Calculated properties

- orthorhombic Au2Hf6PdW3 in Cmmm: r²SCAN electronic density of states near the Fermi level (within about 0.4 eV) 0.712 states/eV per atom, ω_max(Γ) of the simulation cell 169.2 cm^-1, ΔE_mix vs. P4/mmm Hf2WPd and P4/mmm Hf2WAu 4.120 meV atom⁻¹
- monoclinic Cl4LiY in C2/m: PET-MAD-S 1.6+D3(BJ) (machine-learned potential) formation energy -2.47 eV/atom
- orthorhombic CdP2 in Pna21, biaxial ε∥ = +2.4%, (001) plane: PET-OMat-S (machine-learned potential) strain energy per atom 7.572 meV atom⁻¹, average of the two in-plane principal stresses (tension taken as positive) 2.041 GPa
- Be2PbZnTe4 in P3m1: r²SCAN average electron effective mass 0.59 m0
- monoclinic O7P2Sr2 in C2/m, +1.12% shear, axes [001] and [010]: r²SCAN+D4 low-frequency dielectric constant 8.2; vs expt.: unstrained O7P2Sr2 (α, Pnma): static permittivity 7.1 (ceramic, at microwave frequency)
- orthorhombic ordered LaAgZn0.5Hg0.5Ga2 in C222: MACE-MPA-0 (machine-learned potential) volume per atom 21.6 Å^3/atom
- CdZn3S4 in Amm2: HSE06 theoretical smallest direct gap 2.990 eV; vs expt.: Cd0.25Zn0.75S (alloy, P63mc): band gap 3.2 eV (film, optical absorption)
- rhombohedral B4Ir in R-3m: GGA-PBEsol volume per atom 8.3 Å^3/atom
- orthorhombic Cl4In3O4V in Fmm2: r²SCAN+D3(BJ)-ATM largest atomic spin magnetic moment 1.633 μB
- cubic AlFeNiTi in F-43m, biaxial ε∥ = +4.5%, (001) plane: mBEEF volume per atom 12.9 Å^3/atom
- triclinic ordered Mg0.5Hg0.5SnAs1.5P0.5 in P1, biaxial ε∥ = +1.5%, (001) plane: r²SCAN a-axis length 6.135 Å, b-axis length 6.178 Å, lattice parameter c 7.262 Å, crystal density 5.397 g/cc, avg. NN distance rNN 2.580 Å, min. Mg–1NN distance 2.558 Å
- orthorhombic B4Rh2Ta in Immm: HISS volume per atom 9.3 Å^3/atom
- Lu2SiGeS2 in P-4m2: MACE-MPA-0 (machine-learned potential) ω_max(Γ) of the simulation cell 286.5 cm^-1, ΔE_mix vs. P4/nmm LuGeS and P4/nmm LuSiS -0.842 meV atom⁻¹
- tetragonal Mo5V3 in P4/mmm, biaxial ε∥ = -1.5%, (001) plane: r²SCAN volume per atom 14.4 Å^3/atom
- Au2MnZrSe4 in Fmm2: PBEsol+SOC largest atomic spin magnetic moment 4.055 μB, largest orbital moment magnitude on any atom 0.010 μB
- Cu6Ga2N in Fm-3m: MS2 (remark: doubtful) electronic density of states near the Fermi level (within about 0.2 eV) 0.395 states/eV per atom